DFT results

PBE run on tetragonal Al5P2As2Sb (I-4m2) finished: computed smallest direct gap = 1.050 eV
PBEsol run on B2 ruthenium monoaluminide finished: lattice constant a = 2.976 Å, density = 8.066 g/cm³, mean distance to the nearest neighbour = 2.577 Å, shortest distance from Ru to its first shell of neighbours = 2.577 Å, longest distance from Ru to its first shell of neighbours = 2.577 Å; vs measured: a = 2.992 Å (diffraction), density = 7.87 g/cm³ (CsCl type (B2), theoretical density)
r2SCAN run on tetragonal GeSb2Se4 (I-4m2) finished: volume = 26.1 Å³/atom
PBEsol run on orthorhombic ordered Ta0.5Nb0.5P (Pmm2) finished: lowest optical phonon at the zone centre (negative if imaginary) = 123.4 cm⁻¹
PET-OMat-S+D3(BJ) (machine-learned potential) run on monoclinic ZrPtS4 (C2/m), -0.75% biaxial strain in the (100) plane finished: energy relative to the unstrained cell = 1.010 meV/atom, mean in-plane stress, positive in tension = -1.120 GPa
PBE run on orthorhombic KInH2O2 (Amm2) finished: volume = 16.1 Å³/atom
PW91 run on rhombohedral ordered Sc0.6Al0.4N (R-3m), -1.5% biaxial strain in the (0001) plane finished: computed smallest direct gap = 1.198 eV
r2SCAN run on platinum(IV) selenide, 2D sheet finished: electron affinity = 4.39 eV
PET-MAD-S 1.6 (machine-learned potential) run on GeBiGaS4 (I-4m2) finished: volume = 21.9 Å³/atom
HSE06@PBE run on 8H-zinc monosulfide, +2% uniaxial strain along [0001] finished: computed smallest direct gap = 3.219 eV; vs measured: unstrained ZnS (8H, P63mc): band gap = 3.83 eV
LDA run on rocksalt hafnium(III) nitride (Fm-3m) (remark: without LO-TO splitting) finished: highest zone-center phonon frequency = 522 cm-1
r2SCAN run on Rb4Pd3Ni3S8 (C2), +2% biaxial strain in the (001) plane, other dimensions held (remark: doubtful) finished: hole mass (harmonic mean over directions) = 2.756 m_e
r2SCAN run on orthorhombic Co2IrSi6 (Immm) finished: computed band gap = 0.00 eV
SevenNet-l3i5 (machine-learned potential) run on rhombohedral PtAuZn2Ge2 (R-3m) finished: volume = 18.8 Å³/atom
PBE run on ScGaAl2O6 (R3) (remark: without LO-TO splitting) finished: highest zone-center phonon frequency = 675 cm-1
PET-OMat-S (machine-learned potential) run on rhombohedral AuAgZn6 (R-3m), at 2.5 GPa finished: volume = 15.2 Å³/atom
PBEsol run on MnZn2S3 (I-4m2) finished: largest spin moment on one atom = 3.748 μB
PW91 run on PdTa2S5Se, sheet, +1% uniaxial strain along a shortest lattice vector finished: density of states within about 0.2 eV of the Fermi level = 0.160 states/eV per atom
PBEsol run on CsCl-type OsZr finished: formation energy = -0.52 eV/atom
PBEsol run on Ba3SnO4, 2D sheet, +2% uniaxial strain along a shortest lattice vector, other dimensions held finished: mean distance to the nearest neighbour = 2.321 Å, height between the outermost atoms = 2.192 Å, shortest distance from Sn to its first shell of neighbours = 2.134 Å, longest distance from Sn to its first shell of neighbours = 2.134 Å
PBE+D3 run on trigonal GaAlAsSb (P3m1) (remark: doubtful) finished: shear modulus (Hill average) = 29.01 GPa, Young's modulus (Hill average) = 74.40 GPa, elastic constant C11 = 93.85 GPa, elastic constant C12 = 44.54 GPa, elastic constant C13 = 26.81 GPa, elastic constant C33 = 129.8 GPa
PET-OMAD-S (machine-learned potential) run on tetragonal zinc selenogallate (I-4), on the lattice of ZnIn2Se4 finished: shear modulus (Hill average) = 20.94 GPa, Young's modulus (Hill average) = 48.46 GPa, elastic constant C11 = 41.09 GPa, elastic constant C12 = 14.00 GPa, elastic constant C13 = 13.59 GPa, elastic constant C33 = 48.06 GPa
PBE run on Pb3ZrTi2O9 (P4mm) finished: volume = 14.4 Å³/atom
HSE06@PBE run on monoclinic CaMgZn4As4 (P2/m), +2.25% shear strain between [100] and [010] finished: computed smallest direct gap = 0.907 eV
PBE run on ordered Sn0.5Ge0.5Se, 2D sheet, +1% uniaxial strain along a shortest lattice vector finished: lowest optical phonon at the zone centre (negative if imaginary) = 58.96 cm⁻¹
MACE-MPA-0 (machine-learned potential) run on trigonal Sc6GaAlN8 (P3m1) (remark: doubtful) finished: lowest optical phonon at the zone centre (negative if imaginary) = 72.06 cm⁻¹
LAK run on monoclinic Y2HfZrO7 (Cm), on the lattice of Y2HfGeO7 (remark: doubtful) finished: hole mass (harmonic mean over directions) = 1.857 m_e
r2SCAN run on rhombohedral ordered GaP0.2As0.8 (R3m), +1% biaxial strain in the (0001) plane finished: hole mass (harmonic mean over directions) = 0.154 m_e, energy relative to the unstrained cell = 2.274 meV/atom, mean in-plane stress, positive in tension = 1.701 GPa
EAM (force field) run on B2 AuMg finished: elastic constant C11 = 86.19 GPa, elastic constant C12 = 103.2 GPa, elastic constant C44 = 65.94 GPa
GW (G₀W₀@PBE) run on cubic boron nitride (F-43m) finished: computed band gap = 6.05 eV; vs measured: band gap = 6.5 eV (cubic)
PBE run on InCuO (Cmme) finished: formation energy = -0.44 eV/atom
PBE run on rhombohedral SbFeO3 (R3m), +1.5% uniaxial strain along [0001] finished: volume = 13.6 Å³/atom